DFT results

Formula	Space group	Case	Functional	Remark	V/N [Å^3/atom]	lab value
CoPtFe	I4mm	-	PET-OMat-S (machine-learned potential)	-	13.0	-
VOSe	Cmmm	ε_[100] = -1.2%, uniaxial	GGA-PBEsol	-	13.8	-
GdInGa$_{2}$O$_{6}$	Cm	-	MACE-MPA-0 (machine-learned potential)	-	13.0	-
TiO2-II	Pbcn	-0.5% biaxial strain in the (001) plane	PET-OMAD-S (machine-learned potential)	-	10.1	unstrained TiO2 (P42/mnm): volume = 10.39 Å³/atom (diffraction)
AlB$_{5}$P$_{6}$	Amm2	-	PBE+D3(BJ)	-	16.3	-
CdZnO$_{2}$	P3m1	ε$_{biax}$ = +1.5% in the (0001) plane	PET-MAD-S 1.6 (machine-learned potential)	-	14.1	-
NaLaTi$_{2}$O$_{6}$	Amm2	ε$_{biax}$ = -2.4% in the (010) plane	GGA-PBEsol	-	11.2	-
hcp Os	-	under an applied pressure of 7.5 GPa	MACE-MPA-0 (machine-learned potential)	-	14.0	Os (P63/mmc) at ambient pressure: volume = 13.99 Å³/atom (diffraction)
SrCrO$_{4}$	I4$_{1}$/amd	-	GGA-PBEsol	-	15.3	SrCrO4 (P21/c): volume = 14.26 Å³/atom (diffraction)
GeSiO$_{4}$	C2	ε$_{biax}$ = -3% in the (001) plane	DFT-LDA	-	13.5	-
BaCaTiSnO6	I-4	-	GGA-PBEsol	-	12.6	-
In$_{2}$GaAlS$_{6}$	P$\bar{6}$m2	-	MACE-MPA-0 (machine-learned potential)	-	21.2	-
Pb3Ge5	Cm	-	LAK	doubtful: this method may have relaxed the cell to another structure than the given one	31.6	-
As5SbSe2Te7	P3m1	-	rVV10	-	29.0	-
GaAl2N3	C222	-	PET-OMat-S+D3(BJ) (machine-learned potential)	-	10.8	-
Ti$_{2}$Ag	I4/mmm	under an applied pressure of 1.5 GPa	PET-OMat-S (machine-learned potential)	-	17.1	-
Mg$_{2}$ZnO$_{3}$	P$\bar{6}$m2	ε_[1$\bar{1}$00] = -1.2%, uniaxial	rigid-ion Morse (force field)	-	11.1	-
HfSnS$_{4}$	P$\bar{3}$m1	-	CHGNet 0.3.0+D3(BJ) (machine-learned potential)	-	21.9	-
ZnCd$_{2}$Hg$_{3}$S$_{3}$Te$_{3}$	Cm	ε$_{biax}$ = +1% in the (001) plane	Stillinger-Weber (force field)	-	28.6	-
NbTaO$_{4}$	P2$_{1}$/c	under an applied pressure of 4 GPa	GGA-PBE	-	10.8	-
SrZr$_{3}$O$_{6}$	R32	under an applied pressure of 15 GPa	MACE-MPA-0+D3(BJ) (machine-learned potential)	-	12.2	-
InGa$_{3}$Se$_{3}$S	P3m1	-	PBE+D3(BJ)	-	24.9	-
Nb$_{3}$Ta$_{3}$PtAl	R3	-	SevenNet-l3i5 (machine-learned potential)	-	17.6	-
ScNbO$_{2}$	R$\bar{3}$m	-	GGA-PBEsol	-	10.7	-
MgBiVO5	P21/c	+0.8% biaxial strain in the (001) plane	PET-OMat-S (machine-learned potential)	-	14.7	-
rock-salt InN	Fm-3m	-0.75% biaxial strain in the (001) plane	RPBE	-	13.1	unstrained InN (P63mc): volume = 15.39 Å³/atom (diffraction)
PdNi$_{3}$Ge$_{4}$	Pm	-	GGA-PBE	-	14.5	-
HfTiN$_{2}$	Pmmn	ε$_{biax}$ = -2% in the (001) plane	GGA-PBE	-	10.5	-
wurtzite SiGe	P6$_{3}$mc	ε$_{biax}$ = -2.4% in the (11$\bar{2}$0) plane	PET-OMAD-S (machine-learned potential)	-	20.5	-
AlB$_{2}$	P6/mmm	ε$_{biax}$ = +2.25% in the (10$\bar{1}$0) plane	rSCAN	-	8.7	-
ZrNbN2	Imma	+1% uniaxial strain along [100]	PET-OMat-S (machine-learned potential)	-	11.6	-
LiBiHfTiO6	F-43m	-	GGA-PBEsol	-	12.3	-